crystal & space group & system & functional & remark & result & measured \\
\hline
Au7Ag2 & #162 & - & r2SCAN & - & volume per atom 17.4 Å³/atom & - \\
Hf2STe3 & C2/m & +3% biaxial strain in the (100) plane, other dimensions held & r2SCAN+D3(BJ) & - & energy difference ΔE with respect to the unstrained lattice 15.96 meV/atom; mean in-plane stress (negative in compression) 2.848 GPa & - \\
C14H4F6N4 & #2 & - & HSE06+D3(BJ) & - & formation energy -0.45 eV per atom & - \\
Sr2SnRuO6 & #12 & - & PBEsol & - & formation energy -2.08 eV per atom & - \\
ScZr4TiGe4 & #83 & at the lattice parameters of ScZr4TiSi4 & r2SCAN & - & K_0 149 GPa & - \\
Al2SbBi & #115 & - & HSE06 & - & calculated E_gap 1.15 eV & - \\
CrPtPdNi & P2/m & - & MACE-MPA-0 (machine-learned potential) & not the ground state & formation energy 0.02 eV per atom & - \\
ordered Mg0.5Zn0.5S & #115 & biaxially strained by +0.75% in the (001) plane & PBEsol & - & calculated smallest direct gap 2.495 eV & - \\
Ni3Ag & Pmm2 & - & r2SCAN & - & formation energy 0.28 eV per atom & - \\
MgGeAs2 & #122 & 1 GPa & PBEsol & - & volume per atom 24.2 Å³/atom & - \\
NaYIn2I6 & R3 & - & DD-PBE0 & - & calculated E_gap 3.51 eV & - \\
CaTiRhP2 & #119 & - & MACE-MPA-0 (machine-learned potential) & - & K_0 81 GPa & - \\
GaPbBi2 & Fm-3m & - & rMS-RPBEl & doubtful & average DOS within approximately ±0.2 eV of the Fermi level 0.658 states/eV per atom; mean magnitude of the group velocity on the Fermi surface 9.476 10⁵ m/s & - \\
CdGeIn2O5 & #156 & - & MS2 & doubtful: it includes the strain energy of another functional's geometry & formation energy -1.16 eV per atom & - \\
LiLa2CuO2S2 & P-4m2 & - & SevenNet-l3i5 (machine-learned potential) & - & Voigt–Reuss–Hill shear modulus 36.04 GPa; Hill Young's modulus E_H 93.58 GPa; C11 154.5 GPa; C12 50.86 GPa; C13 53.59 GPa; C33 91.49 GPa & - \\
CoPtNi2 & #123 & - & v2-sregTM & - & average DOS within approximately ±0.2 eV of the Fermi level 0.980 states/eV per atom; spin polarization near the Fermi level -66.84 %; maximum local spin moment 1.862 μB & - \\
Ba2PbBr3I3 & #190 & - & r2SCAN & - & m_h* (harmonic average over directions) 2.598 m₀; ΔE relative to the P-62m configuration -2.374 meV/atom & - \\
hexagonal La2O2S & - & biaxially strained by +3% in the (0001) plane & r2SCAN & without LO-TO splitting & highest Γ-point phonon frequency 427 cm-1 & - \\
Ta2TiSi2C5 & #156 & - & PBEsol & - & calculated E_gap 0.00 eV & - \\
SiH4 & #15 & 2 GPa & rev-vdW-DF2 & - & m_e* 0.58 m₀ & - \\
Fe11Si5 & #221 & - & HSE06 & - & calculated E_gap 0.00 eV & - \\
CuAl2PSe2 & #119 & - & PET-MAD-S 1.6+D3(BJ) (machine-learned potential) & - & C44 43.54 GPa; isotropic Poisson ratio (VRH) 0.303; longitudinal sound speed in the polycrystalline material 5.388 km/s; aggregate shear-wave velocity V_S 2.864 km/s; elastic-constant Debye temperature T_D 346.0 K & - \\
AuS2Cl & #20 & uniaxial strain ε = +0.5% along [100] & rev-vdW-DF2 & - & median energy of optical excitations 2.172 eV; energy difference ΔE with respect to the unstrained lattice 0.160 meV/atom; applied uniaxial stress (σ > 0 for tension) 0.493 GPa & - \\
ZnTe & P6422 & -3.6% biaxial strain in the (11-20) plane & PET-MAD-S 1.6 (machine-learned potential) & - & volume per atom 24.9 Å³/atom & unstrained ZnTe (F-43m): volume = 28.22 Å³/atom (diffraction) \\